Computed values

Within r2SCAN+U, CoFeF4 (I41md) is found to have a magnetic moment per atom of 0.00 Bohr magnetons per atom.

Within a learned potential, on a structure that the potential relaxed and DFT didn't, SrSb (No. 64) is found to have a volume of the MLFF-optimized structure without DFT optimization of 34.65 Å³ per atom, an E_f (MLIP energy and geometry, not DFT-relaxed) of -1.017 eV/atom and a MLIP energy above competing phases (MLIP-relaxed structure, no DFT relaxation) of 104 meV per atom.

KLiTe (P4/nmm) was studied in GGA-PBE, where its density equals 3.16 g/cc, its ΔE vs. competing phases equals -46 meV per atom and its E_coh equals 2.72 eV/atom.

Tb2RhSn2 (No. 12) was studied in GGA-PBE, where its formation energy equals -0.81 eV/atom.

Ag5Pb2O6 (No. 5) was studied in r²SCAN, where its magnetic moment per atom equals 0.00 Bohr magnetons per atom.

TaO2Cl2 (No. 66) was studied in r2SCAN+rVV10, where its density equals 5.06 g/cc, its ΔE vs. competing phases equals 22 meV per atom and its E_coh equals 5.51 eV/atom.

Rb2K4O3 (No. 12) was studied in r²SCAN, where its computed smallest direct gap equals 2.04 eV.

Within r2SCAN+rVV10, Cs2KLiBr4 (No. 121) is found to have a density of 3.73 g/cc, a ΔE vs. competing phases of 59 meV per atom and an E_coh of 3.15 eV/atom.

BaFePdAs2 (No. 139) was studied in r²SCAN, where its energy gain of the FM state over the most stable alternative spin configuration equals -261 meV per magnetic atom.

In experiments on Ca3WO6 (P21/c), the formation enthalpy is -2930.5 kJ/mol (298 K). tricalcium tungstate (No. 14) was studied in r²SCAN, where its formation energy equals -3.06 eV/atom.

LaRh2In3 (No. 191) was studied in r²SCAN, where its density equals 8.81 g/cc, its E_coh equals 4.23 eV/atom and its D(EF) equals 0.77 per eV per atom.

GeVO3 (No. 148) was studied in r2SCAN+U, where its formation energy equals -2.04 eV/atom.

Within r²SCAN, GdCr3Si2 (No. 191) is found to have a magnetic moment per atom of 0.00 Bohr magnetons per atom.

Na5Re3O12 (No. 148) was studied in r²SCAN, where its formation energy equals -1.83 eV/atom.

Within r²SCAN, Sr5PdSn4 (No. 2) is found to have a density of 5.02 g/cc, an E_coh of 3.35 eV/atom and a D(EF) of 0.26 per eV per atom.

AgMnF3 (I4/mcm) was studied in r2SCAN+U, where its magnetic moment per atom equals 0.00 Bohr magnetons per atom.

Within HSE, KNaO (No. 129) is found to have a formation energy of -1.08 eV/atom.

Na3AgS2 (No. 72) was studied in r2SCAN+rVV10, where its formation energy equals -1.01 eV/atom.

Within r²SCAN, CaNi2As2 (No. 129) is found to have a density of 6.31 g/cc, a ΔE vs. competing phases of 9 meV per atom, an E_coh of 4.14 eV/atom and a D(EF) of 0.57 per eV per atom.

Within r2SCAN+U, AgNiF6 (No. 2) is found to have an atomic volume of 12.0 Å³ per atom.

Within GGA-PBE, cesium lithium tungstate (No. 82) is found to have a density of 4.27 g/cc and an E_coh of 5.61 eV/atom.

Within r²SCAN, WReB (No. 70) is found to have a formation energy of -0.26 eV/atom.

In the lab, BaSe (Fm-3m) shows a volume of 35.94 Å³/atom (diffraction). BaSe (P63/mmc) was studied in r2SCAN+rVV10, where its atomic volume equals 35.6 Å³ per atom.

W9H11 (No. 166) was studied in r²SCAN, where its shear modulus equals 159 GPa and its elastic modulus (E) equals 401 GPa.

Li2ZrP2 (No. 164) was studied in r²SCAN, where its atomic volume equals 17.1 Å³ per atom.

Within r2SCAN+rVV10, potassium lanthanum fluoride (No. 141) is found to have a computed band gap Eg of 7.31 eV.

When CsMnI3 (P63/mmc) is measured, the volume is 40.42 Å³/atom (diffraction). Within r2SCAN+rVV10, cesium manganese iodide (No. 221) is found to have an atomic volume of 38.3 Å³ per atom.

Within r²SCAN, BaTcO3 (No. 221) is found to have a maximum magnetic moment on an individual atom of 1.50 Bohr magnetons, a saturation magnetisation μ_0M_s of 0.00 T and an energy gain of the FM state over the most stable alternative spin configuration of -412 meV per magnetic atom.

Li3Ag2 (No. 71) (no spin) was studied in r²SCAN, where its formation energy equals -0.15 eV/atom.

Within r²SCAN, IrAsP (P21/c) is found to have a formation energy of -0.72 eV/atom.

Within r²SCAN, YNi12B6 (No. 166) is found to have a formation energy of -0.40 eV/atom.

Na3Li (No. 166) was studied in r²SCAN, where its magnetic moment per atom equals 0.00 Bohr magnetons per atom.